First-principles data

Al2N7Sc5 in R-3m, #166 (+1.5% biaxial strain in the (0001) plane, other dimensions held) was studied in PBE, where its mean distance to the closest neighbouring atom equals 2.215 Å, its minimum first-shell coordination distance d_min of N equals 2.146 Å and its distance from nitrogen to the furthest atom in its first coordination sphere equals 2.252 Å.
IrLi2O6W in R-3, #148 was studied in PET-OMat-S (machine-learned potential) (remark: without LO-TO splitting), where its top zone-centre optical mode equals 825 cm^-1.
hexagonal La2O2S was studied in MACE-MPA-0 (machine-learned potential), where its lowest zone-center optical phonon frequency (negative if imaginary) equals 86.30 cm^-1.
Within r2SCAN, AuMn2NiSb2 in R3m, #160 is found to have a DOS near E_F (about ±0.2 eV) of 0.173 states/eV per atom, a spin polarisation in the vicinity of the Fermi level of 88.33 % and a largest local magnetic moment (spin contribution) of 4.190 μ_B.
Within PET-OMat-S (machine-learned potential), AlGa4P5 in Imm2, #44 (-1.2% biaxial strain in the (001) plane) is found to have a V/N of 20.6 Å³ per atom.
Within PBE, Ti3TaO8 in P2/m (on the lattice of Ti3VO8) is found to have a mean distance to the closest neighbouring atom of 1.948 Å and an average of the 6 shortest interatomic distances from the Ta site of 1.992 Å.
zinc-blende GaAs in F-43m was studied in PET-OMAD-S+D3(BJ) (machine-learned potential), where its V/N equals 22.0 Å³ per atom. When it is measured, the volume is 22.59 Å³/atom (diffraction).
Pb3Ge5 in C222 was studied in SevenNet-l3i5 (machine-learned potential), where its lowest zone-center optical phonon frequency (negative if imaginary) equals -26.11 cm^-1.
Within GFN1-xTB (tight binding), hexagonal BN (+1.5% biaxial strain in the (0001) plane) is found to have an energy relative to the unstrained structure of 13.36 meV/atom and a mean in-plane stress (negative in compression) of 15.03 GPa.
AsNb3P2 in C2, #5 (-0.8% biaxial strain in the (001) plane) was studied in PET-OMAD-S (machine-learned potential), where its V/N equals 15.9 Å³ per atom.
Within PET-MAD-S 1.6 (machine-learned potential), TiTaC2 in P4/mmm is found to have a lowest zone-center optical phonon frequency (negative if imaginary) of 189.6 cm^-1.
Within PBE, HfTa3O8 in R-3 (at 1.5 GPa) is found to have a DOS near E_F (about ±0.4 eV) of 0.660 states/eV per atom.
Within PBE, In2GaNSb2 in P3m1 is found to have a lowest zone-center optical phonon frequency (negative if imaginary) of 43.88 cm^-1.
Within WC, B2MgO6Sr2 in C2/m, #12 (+1.5% biaxial strain in the (010) plane) is found to have a calculated band-gap energy of 4.31 eV. In the lab, unstrained B2MgO6Sr2 (C2/m) shows an optical gap of 7.21 eV (single crystal, UV cut-off edge in transmission).
O2Si in C222_1, #20 (+2% uniaxial strain along [001]) was studied in GW (G₀W₀@PBE), where its calculated band-gap energy equals 8.73 eV. In experiments on unstrained O2Si (quartz, P3121), the band gap is 9.0 eV (approximate).
Within LDA, Ag3Sn2Ta3 in P4mm, #99 (on the lattice of Zr3Ag3Sn2) is found to have a DOS near E_F (about ±0.2 eV) of 0.899 states/eV per atom.
Within GFN1-xTB (tight binding), Al2AsGaP2 in P3m1, #156 (-3% biaxial strain in the (10-10) plane) is found to have a V/N of 21.1 Å³ per atom.
HgS2Zn in P3m1, #156 (-3.6% biaxial strain in the (0001) plane) was studied in PET-OMat-S+D3(BJ) (machine-learned potential) (remark: without LO-TO splitting), where its top zone-centre optical mode equals 358 cm^-1.
Within PBE+U, O4Rb2TlV in P2_1/m, #11 is found to have a largest local magnetic moment (spin contribution) of 0.000 μ_B.
LaO6Ti2Y in P4/mmm, #123 was studied in PBEsol, where its DOS near E_F (about ±0.2 eV) equals 0.404 states/eV per atom.
Within LDA, beta-Nb2N in P-31m (-2.4% biaxial strain in the (0001) plane) is found to have a DOS near E_F (about ±0.2 eV) of 0.369 states/eV per atom.
As4CaCo3Dy in I4/mmm, #139 was studied in PBE, where its a-axis length equals 3.992 Å and its unit-cell parameter c equals 38.41 Å.
Fe4C in Pm-3m (spins ferromagnetic) was studied in PBE, where its net magnetization equals 1.64 μB per atom.
Co3FeS8 in R-3, #148 (-2% biaxial strain in the (0001) plane) was studied in PBE, where its strain component in the direction normal to (0001) equals 1.425 %.
InCuO in Cmme was studied in PBE (remark: doubtful: the average over energy may be far from the value at the Fermi level itself, and can even change the other way), where its DOS near E_F (about ±0.4 eV) equals 0.140 states/eV per atom.
Within r2SCAN, BiO6Pb2Sb in P4/mmm, #123 (at 4 GPa) is found to have a V/N of 14.9 Å³ per atom.
Within BLYP+D3, Mg2O3Zn in P6_3/mmc, #194 (remark: doubtful: it includes the strain energy of another functional's geometry) is found to have an E_form of -2.59 eV atom⁻¹.
Within r2SCAN, Pt6FeNi7 in P4/mmm is found to have a DOS near E_F (about ±0.4 eV) of 0.959 states/eV per atom, a spin polarisation in the vicinity of the Fermi level of -54.01 % and a largest local magnetic moment (spin contribution) of 3.177 μ_B.
Within r2SCAN, S3SeZn4 in Pm, #6 (-0.75% uniaxial strain along [001]) is found to have a m_h* (harmonic average over directions) of 0.436 m0, an energy relative to the unstrained structure of 0.369 meV/atom and a σ (uniaxial, tension positive) of -0.713 GPa.
Within LDA, Ag (remark: doubtful: it includes the strain energy of another functional's geometry) is found to have a total energy with respect to the R-3m structure of -1.21 meV/atom.
A 2D sheet of MoTe8W3 was studied in HSE06@PBE, where its calculated smallest valence-to-conduction band gap at the same k-point equals 1.630 eV.
FeSe in P4/nmm, #129 (on the lattice of FeS) was studied in revTPSS, where its DOS near E_F (about ±0.2 eV) equals 0.823 states/eV per atom and its mean Fermi speed equals 2.370 10⁵ m/s.